r²SCAN+rVV10 predicts that PbO in Pnma (under 3 GPa pressure) (remark: without LO-TO splitting) has a highest Γ-point phonon frequency of 536 cm⁻¹. PET-OMAD-S (machine-learned potential) predicts that Cd3BeS3Te in P3m1 has a ΔEf of -0.52 eV/atom. In the lab, Fe0.5Co0.5 (Pm-3m) shows a saturation moment per atom of 2.42 μB (magnetization). LDA predicts that CoFe in R-3m has a magnetization M of 2.15 Bohr magnetons per atom. r2SCAN gives HfTiNbGe in P4mm a ΔEf of -0.38 eV/atom.